PdSeS (P21/c) / PET-OMAD-S (machine-learned potential) / shear modulus (Hill average) 19.63 GPa / Young's modulus (Hill average) 50.22 GPa / Poisson's ratio (Hill average) 0.279 / longitudinal speed of sound in a polycrystal 3.270 km/s / transverse speed of sound in a polycrystal 1.810 km/s / elastic Debye temperature 220.8 K
ordered Mg0.75Zn0.25F2 (C2/m) / SevenNet-0 (machine-learned potential) / shear modulus (Hill average) 43.44 GPa / Young's modulus (Hill average) 112.0 GPa
NbSeSBr2 (P-1) / PET-OMat-S+D3(BJ) (machine-learned potential) / shear modulus (Hill average) 16.32 GPa / Young's modulus (Hill average) 40.87 GPa / Poisson's ratio (Hill average) 0.252
ordered Ba0.5Sr0.5Al0.5Ga3.5 (Cm) / MACE-MPA-0 (machine-learned potential) / shear modulus (Hill average) 25.79 GPa / Young's modulus (Hill average) 64.99 GPa / highest zone-centre vibration of the computed cell 230.8 cm⁻¹ / energy of mixing from BaSrGa8 and BaSrAl8 in the C2/m structure -9.003 meV/atom / Poisson's ratio (Hill average) 0.260 / longitudinal speed of sound in a polycrystal 3.813 km/s
CsAgO (I4/mmm) / SevenNet-l3i5 (machine-learned potential) / shear modulus (Hill average) 8.52 GPa / Young's modulus (Hill average) 22.71 GPa / elastic constant C11 36.90 GPa / elastic constant C12 15.05 GPa / elastic constant C13 14.88 GPa / elastic constant C33 39.33 GPa
Cu2SeO5 (C2/m) / MACE-MPA-0 (machine-learned potential) / shear modulus (Hill average) 15.73 GPa / Young's modulus (Hill average) 43.44 GPa / highest zone-centre vibration of the computed cell 801.1 cm⁻¹
ordered NaTa0.5Nb0.5O3 (P4/m) / PBE / shear modulus (Hill average) 107.2 GPa / Young's modulus (Hill average) 254.1 GPa
Al4CuZnO8 (F-43m) / SevenNet-0 (machine-learned potential) / shear modulus (Hill average) 73.23 GPa / Young's modulus (Hill average) 193.8 GPa / highest zone-centre vibration of the computed cell 715.9 cm⁻¹ / energy of mixing from CuAl2O4 and ZnAl2O4 in the I41/amd structure 4.717 meV/atom / Poisson's ratio (Hill average) 0.323 / longitudinal speed of sound in a polycrystal 7.957 km/s
Mn (manganese metal) (Fm-3m) / MEAM (force field) / shear modulus (Hill average) 39.65 GPa / Young's modulus (Hill average) 108.4 GPa / elastic constant C11 162.6 GPa / elastic constant C12 123.1 GPa / elastic constant C44 63.03 GPa / Poisson's ratio (Hill average) 0.367 [lab value: Mn (A12, I-43m): Poisson's ratio = 0.236; Mn (I-43m): shear modulus = 76 GPa, Young's modulus = 195 GPa]
AuCsO (I4/mmm) / r²SCAN+rVV10 / shear modulus (Hill average) 11.19 GPa / Young's modulus (Hill average) 29.82 GPa / elastic constant C11 50.81 GPa / elastic constant C12 21.30 GPa / elastic constant C13 15.67 GPa / elastic constant C33 59.61 GPa
NiPdCoMn (Pmmm) / SevenNet-l3i5 (machine-learned potential) / shear modulus (Hill average) 64.76 GPa / Young's modulus (Hill average) 168.1 GPa
Fe3Ni2 (C2/m) / SevenNet-0 (machine-learned potential) / shear modulus (Hill average) 50.00 GPa / Young's modulus (Hill average) 133.4 GPa / Poisson's ratio (Hill average) 0.334 / longitudinal speed of sound in a polycrystal 4.903 km/s / transverse speed of sound in a polycrystal 2.449 km/s / elastic Debye temperature 364.0 K [lab value: Fe0.60Ni0.40 (alloy, Fm-3m): shear modulus = 72 GPa (paramagnetic-state modulus)]
Zr7HfC3N5 (Cm) / PET-OMat-S (machine-learned potential) / shear modulus (Hill average) 153.5 GPa / Young's modulus (Hill average) 377.9 GPa / highest zone-centre vibration of the computed cell 625.3 cm⁻¹ / energy of mixing from HfZr7N8 and HfZr7C8 in the C2/m structure -43.54 meV/atom / Poisson's ratio (Hill average) 0.231 / longitudinal speed of sound in a polycrystal 7.542 km/s
W2Si3C5 (P3m1) / PET-MAD-S 1.6 (machine-learned potential) / shear modulus (Hill average) 117.7 GPa / Young's modulus (Hill average) 302.1 GPa / elastic constant C11 408.9 GPa / elastic constant C12 139.3 GPa / elastic constant C13 125.0 GPa / elastic constant C33 501.1 GPa
TiTlCsF6 (P3m1) / PBEsol / shear modulus (Hill average) 7.61 GPa / Young's modulus (Hill average) 18.58 GPa / highest zone-centre vibration of the computed cell 580.1 cm⁻¹ / Poisson's ratio (Hill average) 0.220 / longitudinal speed of sound in a polycrystal 2.037 km/s / transverse speed of sound in a polycrystal 1.220 km/s
ordered In0.2Ga0.6Al0.2P0.4As0.6 (Cm) / PET-OMAD-S (machine-learned potential) / shear modulus (Hill average) 35.68 GPa / Young's modulus (Hill average) 90.93 GPa / highest zone-centre vibration of the computed cell 399.4 cm⁻¹ / energy of mixing from In4AlP2As3 and Ga4AlP2As3 in the Cm structure 5.357 meV/atom / Poisson's ratio (Hill average) 0.274 / Vickers hardness (empirical estimate) 5.388 GPa
ordered LiTa0.25Nb0.75O3 (R3) / SevenNet-l3i5+D3(BJ) (machine-learned potential) / shear modulus (Hill average) 50.73 GPa / Young's modulus (Hill average) 132.2 GPa / highest zone-centre vibration of the computed cell 878.6 cm⁻¹ / energy of mixing from LiNbO3 and LiTaO3 in the R3c structure 1.541 meV/atom / Poisson's ratio (Hill average) 0.302 / longitudinal speed of sound in a polycrystal 5.838 km/s
ordered In0.6Ga0.4P (Imm2) / GFN1-xTB (tight binding) / shear modulus (Hill average) 31.96 GPa / Young's modulus (Hill average) 83.40 GPa / highest zone-centre vibration of the computed cell 360.6 cm⁻¹ / Poisson's ratio (Hill average) 0.304 / Vickers hardness (empirical estimate) 4.827 GPa / longitudinal speed of sound in a polycrystal 5.120 km/s
ordered W0.75Mo0.25S1.5Se0.5 (Cm) / SevenNet-l3i5+D3(BJ) (machine-learned potential) / shear modulus (Hill average) 29.55 GPa / Young's modulus (Hill average) 76.43 GPa / Poisson's ratio (Hill average) 0.293
Cu5Co (P2/m) / MEAM (force field) / shear modulus (Hill average) 55.37 GPa / Young's modulus (Hill average) 148.5 GPa / Poisson's ratio (Hill average) 0.341 / longitudinal speed of sound in a polycrystal 5.090 km/s / transverse speed of sound in a polycrystal 2.500 km/s / elastic Debye temperature 367.5 K
Sn3SiO8 (C2) / rigid-ion Morse (force field) / shear modulus (Hill average) 61.96 GPa / Young's modulus (Hill average) 164.2 GPa / highest zone-centre vibration of the computed cell 843.7 cm⁻¹ / Poisson's ratio (Hill average) 0.325 / longitudinal speed of sound in a polycrystal 6.451 km/s / transverse speed of sound in a polycrystal 3.286 km/s
rhombohedral molybdenum(IV) sulfide / PBE+D3(BJ) / shear modulus (Hill average) 46.22 GPa / Young's modulus (Hill average) 111.4 GPa / elastic constant C11 234.3 GPa / elastic constant C12 57.28 GPa / elastic constant C13 15.52 GPa / elastic constant C33 58.17 GPa [lab value: C33 = 48.3 GPa (extrapolated to the bulk, at room temperature, by Raman spectroscopy of interlayer modes, on thin flakes of 2 to 13 layers); MoS2 (phase not stated): Young's modulus = 270 GPa (single and few-layer)]
Au (gold) / PET-MAD-S 1.6 (machine-learned potential) / shear modulus (Hill average) 22.07 GPa / Young's modulus (Hill average) 62.33 GPa / elastic constant C11 140.4 GPa / elastic constant C12 106.7 GPa / elastic constant C44 26.44 GPa / Poisson's ratio (Hill average) 0.412 [lab value: shear modulus = 27 GPa, Young's modulus = 78 GPa (293 K), C11 = 186 GPa (fcc, single crystal, 298 K), C12 = 157 GPa (single crystal, 298 K, adiabatic), C44 = 42 GPa (cubic, single crystal, 296.5 K), Poisson's ratio = 0.42]
VTi3C2N2 (R3m) / PET-OMAD-S (machine-learned potential) / shear modulus (Hill average) 163.8 GPa / Young's modulus (Hill average) 406.5 GPa / elastic constant C11 473.2 GPa / elastic constant C12 143.5 GPa / elastic constant C13 170.8 GPa / elastic constant C33 434.1 GPa